We ran RPBE on the (11-20) surface of Ga3As2Sb [P3m1] (4.1 Å film) and found that its theoretical smallest direct gap is 1.692 eV.
When a nanosheet of tungsten disulfide [P6_3/mmc] (2-layer slab) is calculated with DFT (r2SCAN), the theoretical smallest direct gap is 2.020 eV. Experimentally, bulk WS2 (P63/mmc) has a smallest direct gap of 1.97 eV (spectroscopic ellipsometry).
We ran r²SCAN+D4 on a nanosheet of BiSbTe3 [R3m] (2-layer slab) and found that its theoretical smallest direct gap is 0.758 eV.
When monoclinic sodium hydroxide(0 1 0) surface (thickness t = 8.4 Å) is calculated with HSE06@PBE, the theoretical smallest direct gap is 4.289 eV.